Computed values

HSE06 run on monoclinic Ba₂BiTaO₆ (space group C2/m, no. 12) finished: calculated smallest direct gap = 3.60 eV; vs experiment: Ba2BiTaO6 (R-3): band gap = 3.2 eV (film, 40 nm, optical absorption)